Simulation summary

RuCo3NiSi10 in Cm, at 12 GPa by GGA-PBEsol => N(E) within ~0.4 eV of E_F 0.321 states/eV per atom
VMo3N4 in P-3m1, -1% biaxial strain in the (0001) plane by r2SCAN meta-GGA => volume 9.6 Å³/atom
AuZn2Sn2 in Ccc2 by GGA-PBE => volume 22.0 Å³/atom
GeSnS2Se2, atomically thin sheet, +1.2% biaxial strain in its plane by GGA-PBEsol (remark: doubtful: the gap is so narrow that the bands may be inverted) => electron effective mass 0.33 m_e
CdH2O2 in P-3m1, +1.5% uniaxial strain along [11-20] by DFT-LDA => volume 9.3 Å³/atom [lab value: unstrained CdH2O2 (Cm): volume = 9.85 Å³/atom (diffraction)]
titanium in P6/mmm, +0.5% uniaxial strain along [11-20] by spline MEAM (force field) => softest optical mode frequency at q = 0 (negative if unstable) 132.0 cm^-1
Si2GeSn in P3m1, -4.5% biaxial strain in the (0001) plane, other dimensions held by r2SCAN meta-GGA => mean nearest-neighbor separation 2.389 Å, minimum distance from Sn to its nearest neighbors 2.522 Å, maximum first-shell bond length around tin 2.693 Å
NbVO4 in Pmn21 by PBE+U => N(E) within ~0.4 eV of E_F 0.213 states/eV per atom, electron spin polarization in an energy window around E_F 56.11 %, maximum spin magnetic moment on a single atom 1.808 μB
cubic perovskite barium zirconate, +2.25% uniaxial strain along [001], other dimensions held by GGA-PBE => electron effective mass 0.51 m_e
CePb2TaO6 in R3 by MS2 => maximum spin magnetic moment on a single atom 0.897 μB
tetragonal zirconia by GGA-PBEsol => mass per unit volume 6.194 g/cm³, mean nearest-neighbor separation 2.068 Å, unit cell dimension a 3.576 Å, unit-cell parameter c 5.166 Å, shortest Zr nearest-neighbor distance 2.068 Å [lab value: density = 6.1 g/cm³ (tetragonal), a = 5.11 Å (tetragonal, face-centred fluorite-type cell)]
calcium phosphide in P-3m1 by HSE06 hybrid DFT => calculated E_g (direct) 2.663 eV
GaAlSb2 in P3m1 by MACE-MPA-0 (machine-learned potential) => formation energy from the elements -0.17 eV per atom
MoTe2, sheet by rev-vdW-DF2 => VBM depth below vacuum 5.09 eV
Mn3Ge in P63/mmc by DFT-LDA (remark: doubtful: it includes the strain energy of another functional's geometry) => formation energy from the elements -0.01 eV per atom
paraelectric lithium niobate in R-3c, at 6 GPa by GGA-PBEsol => unit cell dimension a 5.123 Å, unit-cell parameter c 13.47 Å, mass per unit volume 4.811 g/cm³, mean nearest-neighbor separation 1.926 Å [lab value: LiNbO3 (R-3c) at ambient pressure: a = 5.138, c = 13.499 Å (diffraction); LiNbO3 (trigonal 3m, R3c) at ambient pressure: density = 4.64 g/cm³ (single crystal)]
AgAu2Sn in Pmm2 by LAK => N(E) within ~0.2 eV of E_F 0.253 states/eV per atom
GaAlP2 in P3m1, at 0.5 GPa by GFN1-xTB (tight binding) => volume 21.8 Å³/atom
Al4NPAs2 in R3m, at 6 GPa by B3LYP => calculated band gap E_g 0.99 eV
Al2S3 in R-3c, -1.5% biaxial strain in the (0001) plane by PET-MAD-S 1.6 (machine-learned potential) => volume 16.9 Å³/atom
cotunnite-type strontium hydride in Pnma, -2.4% biaxial strain in the (001) plane by TPSS => electron effective mass 0.59 m_e
Ga3Sc2AlPN5 in P3, +1.5% biaxial strain in the (11-20) plane by MACE-MPA-0+D3(BJ) (machine-learned potential) => volume 13.3 Å³/atom
tellurium diiodide in P42/mnm by r2SCAN+D3(BJ) => volume 49.2 Å³/atom
CoAl3 in Pm-3m, -1.2% uniaxial strain along [111] by EAM (force field) => total energy per atom referenced to zero strain 0.863 meV per atom, uniaxial stress (+ tensile, − compressive) -1.619 GPa